Simulation summary

triclinic C$_7$H$_8$O$_2$Se [P-1] / HSE06+D3 (remark: doubtful) / hole mass (harmonic mean over directions) 2.796 m_e
tetragonal HgCoC$_4$N$_4$Se$_4$ [I-4], biaxial ε$_∥$ = -1.6%, (001) plane / PBEsol+SOC / net magnetic moment 0.21 μB/atom
Mn2HfWO8 [Cmmm] / MACE-MPA-0 (machine-learned potential) / volume 12.0 Å³/atom
rhombohedral Sr$_2$SeI$_2$ [R-3m] / HSE06+D3 / density 4.281 g/cm³ / mean distance to the nearest neighbour 3.203 Å / lattice constant a 4.576 Å / lattice constant c 32.60 Å / mean distance from the Se site to its 6 nearest neighbours 3.174 Å
monoclinic NaLaZr$_2$O$_6$ [C2/c] / MACE-MPA-0 (machine-learned potential) / shear modulus (Hill average) 27.35 GPa / Young's modulus (Hill average) 71.46 GPa / energy relative to the R3 structure 80.13 meV/atom / Poisson's ratio (Hill average) 0.306 / longitudinal speed of sound in a polycrystal 4.844 km/s / transverse speed of sound in a polycrystal 2.560 km/s
orthorhombic AuNa$_2$AsS$_4$ [Pmn2$_1$], in the AgNa$_2$AsS$_4$ lattice / PBEsol / theoretical band gap 0.83 eV
W3MoO12 [Cm] / PET-OMAD-S (machine-learned potential) / volume 13.9 Å³/atom
rhombohedral PdB$_2$SiO$_6$ [R-3] / AM05+SOC / density of states within about 0.2 eV of the Fermi level 0.975 states/eV per atom
tetragonal Al$_3$B$_2$Sb$_5$ [I-4m2], biaxial ε$_∥$ = -4.5%, (001) plane / HSE06 / strain normal to the (001) plane 3.364 %
Ca6In2O [Fm-3m] / HSE06 / density of states within about 0.2 eV of the Fermi level 0.892 states/eV per atom / elastic constant C11 9.28 GPa / elastic constant C12 48.94 GPa / elastic constant C44 35.90 GPa
trigonal Mg$_2$Ga$_2$S$_5$ [P-3m1], biaxial ε$_∥$ = +1%, (0001) plane / r2SCAN+D3(BJ) / energy relative to the unstrained cell 1.811 meV/atom / mean in-plane stress, positive in tension 1.551 GPa
cubic RuPtPdCu [F-43m] / MACE-MPA-0 (machine-learned potential) / lowest optical phonon at the zone centre (negative if imaginary) 102.9 cm⁻¹
trigonal BaBe$_2$CdB$_2$O$_6$F$_2$ [P-3] / DD-r2SCANH / theoretical smallest direct gap 8.428 eV
monoclinic Cu$_4$AlInS$_6$ [Cm], +2% [001] uniaxial strain, lateral dimensions fixed / r2SCAN+SOC / theoretical band gap 0.00 eV
triclinic C$_{14}$H$_{12}$Cl$_6$Si$_2$ [P-1], 1 GPa / r2SCAN+D3(BJ) (remark: doubtful: the cell isn't fully relaxed) / volume 12.2 Å³/atom; vs measured: C14H12Cl6Si2 (P-1) at ambient pressure: volume = 13.78 Å³/atom (293 K, diffraction)
TlGeBiI6 [P312], on the lattice of CsGeBiI6 / PBEsol / mean electron effective mass 0.32 m_e
tetragonal Rh$_5$Pt$_4$ [I4/mmm], ε_[110] = +0.75%, uniaxial / r2SCAN / mean transverse strain -0.256 %
tetragonal ZrMnGe [I4/mmm] / SCAN / theoretical band gap 0.00 eV
orthorhombic Mo$_2$RhPt [Cmmm], +4.5% shear, axes [100] and [010] / r2SCAN / density of states within about 0.2 eV of the Fermi level 0.679 states/eV per atom / mean Fermi velocity 4.908 10⁵ m/s / energy relative to the unstrained cell 18.03 meV/atom / shear stress 8.659 GPa
orthorhombic La$_2$BiTe [Cmme] / vdW-DF3-opt2 / formation energy -1.36 eV/atom
rhombohedral ScGaN$_2$ [R-3m], in the InGaN$_2$ lattice / evGW0@r2SCAN / theoretical smallest direct gap 3.737 eV
tetragonal Ti$_5$WCo$_4$ [P4/mmm], 10 GPa / r2SCAN / lattice constant a 2.984 Å / lattice constant c 14.49 Å / density 8.480 g/cm³ / mean distance to the nearest neighbour 2.542 Å / shortest distance from Ti to its first shell of neighbours 2.505 Å / longest distance from Ti to its first shell of neighbours 3.186 Å
SrGa2O4 [Pnma] / r2SCAN / density 6.242 g/cm³ / mean distance to the nearest neighbour 2.071 Å / lattice constant a 9.410 Å / lattice constant b 3.036 Å / lattice constant c 10.84 Å / mean distance from the Sr site to its 8 nearest neighbours 2.539 Å
monoclinic TiAl$_5$TaRe$_2$ [Cm], in the TiAl$_5$TaMn$_2$ lattice / r2SCAN / density of states within about 0.2 eV of the Fermi level 0.463 states/eV per atom